| crystal | space group | functional | remark | heat of formation [eV atom⁻¹] | lab value |
|---|---|---|---|---|---|
| FePtNi₂ | Pmma, orthorhombic | AM05 | doubtful: it includes the strain energy of another functional's geometry | -0.13 | - |
| ordered Sn₀.₂₅Ge₀.₇₅Se | Pm, monoclinic | SevenNet-0 (machine-learned potential) | doubtful: it includes the strain energy of another functional's geometry | -0.29 | - |
| GaAlSe₃ | C2/m, monoclinic | r²SCAN | - | -0.77 | - |
| PtIrSi2 | Pmn21 | MACE-MPA-0 (machine-learned potential) | - | -0.72 | - |
| W₂Sn₂Se₃Te₅ | P3m1, trigonal | PET-OMat-S (machine-learned potential) | doubtful: it includes the strain energy of another functional's geometry | -0.06 | - |
| HfSSe | P3m1 | LDA | - | -1.63 | - |
| Fe₂O₃ (ferric oxide) | R3̄c, rhombohedral | revTPSS | doubtful: it includes the strain energy of another functional's geometry | -1.18 | Fe2O3 (hematite, R-3c): formation enthalpy -824.4 kJ/mol (298 K) |
| WReS3Se | P3m1 | MACE-MPA-0 (machine-learned potential) | doubtful: it includes the strain energy of another functional's geometry | -0.48 | - |
| NbPCl | P3m1 | PBE+D3(BJ) | - | -0.63 | - |
| Li₄Fe₃CoO₈ | R3̄m, rhombohedral | PBEsol | - | -1.56 | - |
| KLiNb2O6 | R3 | vdW-DF-C09 | doubtful: it includes the strain energy of another functional's geometry | -2.73 | - |
| NaLa₂TaO₆ | P2₁/c, monoclinic | MACE-MPA-0 (machine-learned potential) | - | -3.26 | - |
| NiO₈ICl | R3, rhombohedral | r2SCAN+rVV10 | - | -0.25 | - |
| Ta₃MoS₅Se₃ | Cm, monoclinic | LDA | doubtful: it includes the strain energy of another functional's geometry | -1.04 | - |
| Ba2ZrHfO6 | Fm-3m | PBEsol | - | -3.44 | - |
| CaMn₂Se₄ | Fd3̄m, cubic | r²SCAN | doubtful: it includes the strain energy of another functional's geometry | -1.04 | - |
| ordered Sn₀.₆₂₅Ge₀.₃₇₅O | Imm2, orthorhombic | LDA | doubtful: it includes the strain energy of another functional's geometry | -1.49 | - |
| Mg₄HfSiO₈ | C2/m, monoclinic | MACE-MPA-0 (machine-learned potential) | - | -2.95 | - |
| ordered In₀.₅Ga₀.₅As | Aem2, orthorhombic | r²SCAN | - | -0.41 | - |
| MoCrSb₄ | P2/m, monoclinic | revTPSS | doubtful: it includes the strain energy of another functional's geometry | 0.10 | - |
| Cs2AuScCl6 | P-3m1 | PBE | - | -1.90 | - |
| Ag₂Te (silver telluride) | I4/mmm, tetragonal | PBE+D3 | - | 0.03 | Ag2Te (P21/c): formation enthalpy -37.22 kJ/mol (tabulated standard enthalpy of formation) |
| galena (PbS) | Fm-3m | optB88-vdW | - | -0.80 | formation enthalpy -100.4 kJ/mol (298 K) |
| InGa₂AlSe₆ | R3, rhombohedral | PBE | - | -0.49 | - |
| WAl₃ | I4/mmm, tetragonal | PET-OMat-S (machine-learned potential) | - | -0.13 | - |
| GaBP₂ | R3m, rhombohedral | PBE | - | -0.15 | - |
| WSiC₂ | I4̄2d, tetragonal | PBEsol | - | 0.44 | - |
| V2S5 | Pmmn | PBE | - | -0.53 | - |
| BaZrAu₄Al₄ | P4mm, tetragonal | PET-OMat-S (machine-learned potential) | - | -0.53 | - |
| CoNiCu | I4mm, tetragonal | PBE | - | 0.07 | - |
| 1T-chromium disulfide | - | LDA | doubtful: it includes the strain energy of another functional's geometry | -0.64 | - |
| Fe₂GaB₂ | Cmmm, orthorhombic | MACE-MPA-0 (machine-learned potential) | - | -0.26 | - |